Calculated properties

Within PBEsol, InAl3PSb3 (R3m) is found to have an atomic volume of 28.3 Å³ per atom.
Within PET-MAD-S 1.6 (machine-learned potential), CsRb2Ag3As2 (R-3m) (-1.5% biaxial strain in the (0001) plane) is found to have an atomic volume of 30.3 Å³ per atom.
Within PBEsol, SrCaCo2In8 (Pmm2) is found to have an atomic volume of 22.1 Å³ per atom.
Within r²SCAN, Cd5OSe4 (I-4m2) is found to have an atomic volume of 25.7 Å³ per atom.
Within r²SCAN, Hf3Co2Ni2Si5 (Pmm2) is found to have an atomic volume of 15.2 Å³ per atom.
Within r²SCAN, TaNiGa (P-62m) is found to have an atomic volume of 14.1 Å³ per atom.
MgHgPbSnTe4 (P2/m) was studied in r²SCAN, where its atomic volume equals 30.6 Å³ per atom.
Within r²SCAN, Sc2FeAlC (P4/mmm) is found to have an atomic volume of 15.0 Å³ per atom.
ZnY2SiN4 (I-42m) was studied in rVV10, where its atomic volume equals 14.6 Å³ per atom.
W2CoAg (Pmm2) (at 4 GPa) was studied in MACE-MPA-0 (machine-learned potential), where its atomic volume equals 14.6 Å³ per atom.
Within AM05, Mg2Zn3S4Se (I-4m2) is found to have an atomic volume of 21.7 Å³ per atom.
Ir3Co (I4/mmm) (-2% uniaxial strain along [001]) was studied in MACE-MPA-0 (machine-learned potential), where its atomic volume equals 13.6 Å³ per atom.
Within r²SCAN, body-centered cubic Sn is found to have an atomic volume of 26.8 Å³ per atom. In experiments on Sn (I41/amd), the volume is 27.05 Å³/atom (diffraction).
Na3Ba3Sb2Bi (P-62m) was studied in HSE06, where its atomic volume equals 35.9 Å³ per atom.
Within r2SCAN+D3(BJ), C7H4F2Se (P21/m) is found to have an atomic volume of 13.5 Å³ per atom.
CsNaInBi (R3m) was studied in PBEsol, where its atomic volume equals 40.5 Å³ per atom.
Within PBEsol, Cu6Hf2TaAs6 (P-31m) is found to have an atomic volume of 16.3 Å³ per atom.
Within rVV10, C12H12O4 (C2/m) (at 4.5 GPa) is found to have an atomic volume of 7.3 Å³ per atom.
BaBi2Al2O7 (R32) (-3% uniaxial strain along [0001]) was studied in r2SCAN-L, where its atomic volume equals 17.3 Å³ per atom.
Within r2SCAN-L, Ba2TiTaO6 (Fm-3m) is found to have an atomic volume of 13.3 Å³ per atom.
Within PET-OMat-S (machine-learned potential), Ti3FeO6 (Cmc21) is found to have an atomic volume of 10.4 Å³ per atom.
LaLuO3 (Pm-3m) was studied in PBEsol+D3(BJ), where its atomic volume equals 14.5 Å³ per atom.
Within PBEsol, Cr2TaNbC4 (P2/m) is found to have an atomic volume of 9.7 Å³ per atom.
PtZn2Ge (P63/mmc) was studied in PBEsol, where its atomic volume equals 15.7 Å³ per atom.